1. CaPdAg₄ [F4̄3m]: r²SCAN DOS within ~0.2 eV of E_F 0.258 states/eV per atom, Drude plasma energy ħω_p averaged over directions 5.365 eV, mean ρ_0 × λ over crystal directions 15.32 10⁻¹⁶ Ω m²
2. InAl₂PAs₂ [I4̄m2], P = 2 GPa: DSH calculated direct band gap 2.187 eV
3. Rh2O3(II)-type indium oxide: HSE volume 12.3 Å³ per atom [measured: In2O3 (R-3c): volume = 12.61 Å³/atom (diffraction)]
4. Ti₄Pt₄SnSi₃ [I4̄2m]: r2SCAN50 calculated direct band gap 3.521 eV